Simulation summary

crystal	symmetry	system	method	calculated VBM–CBM gap [eV]	measured
KRbNa2Se2	P4mm	-	DSH	3.94	-
AlBN₂	Pmc2₁	-1.2% equibiaxial strain in (100)	RS-DDH	6.19	-
L10 ZnPt	P4/mmm	-	MS-PBEl	0.00	-
K2NiF4-type Ba₂O₄Sn	-	-	MS1	3.20	-
AlIn₃Mg₂O₈	R3̄m	lattice parameters set to Mg₂AlGa₃O₈ values	HISS	5.89	-
NbZr₂	Cmcm	-	GGA-PBEsol	0.00	-
MgPt₂Ti₂	Immm	-	r²SCAN	0.00	-
Cu₂S₂SiTe	Imm2	-	HSE06	1.55	-
SnSeS4	P2/m	-	HSE06	1.62	-
AlBeInSeTe₃	P1	-	HSE06	1.68	-
Ba3SrTaNbO9	P3m1	-	HSE06	4.75	-
O₃PbSn	C2/m	-	HSE06	3.06	O3PbSn (Fd-3m): band gap 2.8 eV (powder, UV-vis diffuse reflectance)